First-principles data

r²SCAN predicts that the (0001) surface of LaAl2Si2 (P-3m1) has a work function of 4.31 eV. r²SCAN predicts that NaAgSbAs (Pna2_1) (temperature: 300) has a lattice thermal conductivity along c at 300 K by the Boltzmann equation in r2SCAN of 0.97 W/(m K). GGA-PBEsol gives HoCo3B2 (P6/mmm) a volume of 10.4 Å³/atom. In the lab, it shows a volume of 10.99 Å³/atom (diffraction). r²SCAN predicts that LaRhSn (P-62m) has a shear modulus of 33 GPa and a Young's modulus of 90 GPa. r²SCAN predicts that HgCdI4 (P2/m) has a density of 5.91 g/cm³, an energy above competing phases of 32 meV/atom and a cohesive energy of 1.61 eV/atom. r²SCAN+rVV10 gives Hf2Ge3 (Pmmn) a bulk modulus of 130 GPa. r²SCAN+rVV10 gives CO2 (R-3m) an energy of formation of -1.37 eV/atom. Meep, on r²SCAN with the gap of HSE06 predicts that Bi2O2Te (I4/mmm) has a wire-grid extinction ratio at 248 nm of 30.6 dB and a wire-grid transmittance at 248 nm of 50 %. G0W0 with spin-orbit coupling predicts that Cs3RbPb2Ge2 (C2) has a theoretical band gap of 1.49 eV. r²SCAN+rVV10 gives Ni2IrPt2 (C2/m) a largest atomic moment of 0.87 μB, a magnetisation of 0.49 T, a size of the spin polarisation at Fermi level of 29 % and a lead of parallel spins over the best other order of 21 meV per magnetic atom. r²SCAN predicts that LaNiP2 (Pnma) has a density of 5.77 g/cm³, an energy above competing phases of 77 meV/atom, a cohesive energy of 4.94 eV/atom and a states at Fermi level of 0.69 per eV per atom. r²SCAN predicts that scheelite-type RbTcO4(001) surface (I4_1/a) has a surface energy of 0.17 J/m2.